Computed values

Q: What does r2SCAN, corrected for spin-orbit coupling give for alpha-KLuW?
A: The calculated energy gap is 3.94 eV.

Task: estimate the LC-ωPBE result for In6S7 (P21/m) (on the r2SCAN structure).
Answer: calculated energy gap 5.01 eV
In experiments on In6S7 (P21/m), the band gap is 0.64 eV (single crystal, electrical conductivity and Hall coefficient against temperature).

Task: estimate the HSE06, corrected for spin-orbit coupling result for KOs2O6 (No. 227).
Answer: calculated energy gap 0.00 eV
In experiments on KOs2O6 (Fd-3m), the band gap is 0 eV (β-pyrochlore, a metal, no gap).

Q: What does HSE06+D3 give for matlockite-type lead bromofluoride?
A: The calculated energy gap is 3.54 eV.